Within DFT-r2SCAN, Hf2N2S (space group P63/mmc) is found to have a volume of 14.2 Å³ per atom.

Within DFT-r2SCAN, Au5Cu3Sn8 (space group C2/m) (-1.5% (001) biaxial strain) is found to have a volume of 21.0 Å³ per atom.

Within DFT-PBEsol, ScNbH2 (space group Pmmm) is found to have a volume of 11.3 Å³ per atom.

Within rev-vdW-DF2, body-centered cubic sodium is found to have a volume of 36.9 Å³ per atom. As measured, it has a volume of 39.49 Å³/atom (293 K, diffraction).

Within DFT (LDA), W3MoS2Se6 (space group Pm) (+3% strain applied along the [010] axis) is found to have a volume of 19.5 Å³ per atom.

Within DFT (LDA), RuCoPt2Si8 (space group P2/m) is found to have a volume of 14.5 Å³ per atom.

ScGaS3 (space group P3m1) was studied in MACE-MPA-0+D3(BJ) (machine-learned potential), where its volume equals 21.0 Å³ per atom.

Co2NiSi6 (space group C2/c) was studied in MACE-MPA-0 (machine-learned potential), where its volume equals 13.1 Å³ per atom.